Compound  Symmetry  System  Theory  Remark  Highest phonon wavenumber at q = 0 (without LO–TO splitting) [cm^-1]  experiment
ordered Ba0.5Ca0.5TiO3  Fm-3m, No. 225  under biaxial strain of +3% in the (110) plane  PBEsol  without LO-TO splitting  764  -
tellurium-I  -  +2% strain along [11-20], no Poisson relaxation  PBE+D3  without LO-TO splitting  128  unstrained Te (trigonal, P3121): highest zone-centre phonon 140 cm⁻¹ (300 K, Raman scattering)